Formula	Space group	Case	Functional	Volume [A^3/atom]	experiment
NbRu$_{3}$	I4/mmm	uniaxial strain ∥ [001]: -1.2%	r2SCAN meta-GGA	14.5	-
CdCuZn$_{2}$O$_{4}$	P2/m	under 12 GPa pressure	DFT (PBEsol)	10.0	-
WPd$_{4}$	I4/m	-	DFT (PBEsol)	14.5	-
SrMgAl$_{4}$	F-43m	-	DFT-LDA	20.5	-
W$_{3}$Au	Pm-3n	uniaxial strain ∥ [111]: -0.8%	EAM (force field)	17.0	-
stannite CZGeSe	I-42m	(110)-plane biaxial strain: +2.25%	HSE06 hybrid DFT	22.8	unstrained Cu2ZnGeSe4 (I-42m): volume = 21.73 Å³/atom (diffraction)
1T-NbS2	P-3m1	-0.5% uniaxial strain along [0001]	rev-vdW-DF2	18.8	-
CoAgCu$_{2}$	Pmm2	-	EAM (force field)	13.3	-
zinc telluride	P6$_{3}$/mmc	starting from the Cmcm structure	DFT (PBEsol)	27.9	ZnTe (F-43m): volume = 28.22 Å³/atom (diffraction)
VGeO4	Cmmm	-	DFT (PBEsol)	9.6	-
Ca$_{2}$HgO$_{3}$	P-3m1	-	DFT (PBEsol)	13.8	-
IrRu$_{5}$	Cmmm	-	MACE-MPA-0 (machine-learned potential)	14.1	-